First-principles data

indium gallium aluminum nitride (InGa3AlN5) (R3m), -1.6% biaxial strain in the (0001) plane by r2SCAN+D4+SOC → calculated band gap 1.14 eV
InAl2N3 (I-4m2), +3% uniaxial strain along [110] by HSE06 hybrid DFT → calculated band gap 2.84 eV
vanadium niobium molybdenum phosphide (VNbMoP3) (R3), +0.8% biaxial strain in the (0001) plane by HSE06 hybrid DFT → calculated band gap 0.00 eV
nickel disilicide (Fm-3m), +2.25% shear strain between [110] and [001] by optB88-vdW → calculated band gap 0.00 eV
scandium indium aluminum nitride (Sc2InAlN4) (C2/m) by GW (G0W0@r2SCAN) → calculated band gap 2.79 eV
CdYAsSe (R3m) by HSE06 hybrid DFT → calculated band gap 1.72 eV
Ga5N4Sb (Cm) by DFT (PBEsol) → calculated band gap 0.00 eV
HgCd5S4Te2 (R3) by HSE06 hybrid DFT → calculated band gap 1.06 eV
magnesium zinc cadmium telluride (MgZn2CdTe4) (Pm) by r2SCAN+SOC → calculated band gap 1.30 eV
intermetallic Rh2CuAl3 (Cmmm) by HISS → calculated band gap 0.00 eV
4H-tin(IV) sulfide by r2SCAN+D3(BJ)-ATM → calculated band gap 1.63 eV; vs observed: band gap 2.22 eV (4-layer polytype, optical absorption)
γ′-gallium(II) selenide, -3% biaxial strain in the (0001) plane by HSEsol → calculated band gap 2.25 eV; vs observed: unstrained GaSe (phase not stated): band gap 2.01 eV
Cs2KAt3 (P-3m1), on the lattice of Rb2KAt3 by HSE06 hybrid DFT → calculated band gap 4.08 eV
CaMg2P2O8 (P-3) by DD-r2SCANH → calculated band gap 9.27 eV
intermetallic MgZrIrTl (F-43m) by evGW0@r2SCAN → calculated band gap 1.04 eV
ordered CaSe0.8Te0.2 (I4/m) by MN15-L → calculated band gap 2.39 eV
yttrium scandium aluminum nitride (Y3Sc2AlN6) (C2/m) by DFT (PBEsol) → calculated band gap 0.18 eV
TiPt6Pd (P4/mmm), at 15 GPa by DFT-LDA → calculated band gap 0.00 eV
intermetallic NbVPt8 (Cmmm) by HSE06 hybrid DFT → calculated band gap 0.00 eV
Ga2AlBP4 (P3m1), +3% biaxial strain in the (10-10) plane by DFT (PBEsol) → calculated band gap 0.41 eV
Pb4SnS3TeSe (Imm2) by HSE06 hybrid DFT (remark: doubtful: the cells may differ in a second way, such as a distortion that only some of them made, so their differences needn't come from the stated change) → calculated band gap 0.60 eV
InGeO3 (P-31m) by r2SCAN+D3(BJ)-ATM → calculated band gap 1.98 eV
InGa4P2As3 (R3m) by PBEsol+D3(BJ) → calculated band gap 0.46 eV
HfZrS4 (P-3m1), 1 + 1 superlattice by evGW0@r2SCAN → calculated band gap 1.97 eV